Calculations on BaVTeO₆ in P3̄1c, no. 163 with r²SCAN yield a computed least direct gap of 1.04 eV and a computed band gap with spin-orbit coupling of 1.00 eV.
Calculations on RbAuBr₂Cl₂ in C2/c, no. 15 with r2SCAN+rVV10 yield a computed least direct gap of 1.71 eV and a computed band gap with spin-orbit coupling of 1.60 eV.
With r²SCAN, we obtain for (NH4)2NaInF6 in Fm-3m a computed least direct gap of 6.18 eV.
With r²SCAN, we obtain for LiSrBS₃ in Pnma, no. 62 a computed least direct gap of 2.80 eV.
With r2SCAN+U, we obtain for Sr₃MnTa₂O₉ in P3̄m1, no. 164 a computed least direct gap of 2.12 eV and a computed band gap with spin-orbit coupling of 1.92 eV.
Calculations on Na₃Fe₂SbO₆ in C2/m, no. 12 with r2SCAN+U yield a computed least direct gap of 1.81 eV and a computed band gap with spin-orbit coupling of 1.75 eV.
With r2SCAN+U+rVV10, we obtain for FeBr₃ in R3̄, no. 148 a computed least direct gap of 1.81 eV.
Calculations on Rb₂Mn₃S₄ in Ibam, no. 72 with r2SCAN+rVV10 yield a computed least direct gap of 2.30 eV.
With r2SCAN+U, we obtain for Fe₉O₁₀ in P1̄, no. 2 a computed least direct gap of 1.30 eV.
Calculations on tetragonal AgO with r²SCAN yield a computed least direct gap of 0.47 eV.
When SiP (Cmc21) is measured, the band gap is 1.71 eV. With r2SCAN+rVV10, we obtain for o-SiP a computed least direct gap of 1.56 eV.
With r2SCAN+rVV10, we obtain for CaBi2Se4 in R-3m a computed least direct gap of 1.07 eV and a computed band gap with spin-orbit coupling of 0.39 eV.
In experiments on MgGa2Se4 (I-4), the band gap is 2.96 eV (defect chalcopyrite-like, tetragonal, powder, 300 K, UV-Vis-NIR diffuse reflectance). With r2SCAN+rVV10, we obtain for MgGa₂Se₄ in I4̄, no. 82 a computed least direct gap of 2.50 eV.
With r2SCAN+rVV10, we obtain for CsLaS₂ in R3̄m, no. 166 a computed least direct gap of 2.93 eV.
When MoO3 (orthorhombic alpha-MoO3, Pnma) is measured, the smallest direct gap is 3.2 eV (nanostructure, diffuse reflectance spectroscopy). Calculations on MoO₃ in Pc, no. 7 with r²SCAN yield a computed least direct gap of 2.69 eV.
Calculations on Ba₂CaCo₂O₆ in R3̄m, no. 166 with r2SCAN+U yield a computed least direct gap of 2.27 eV.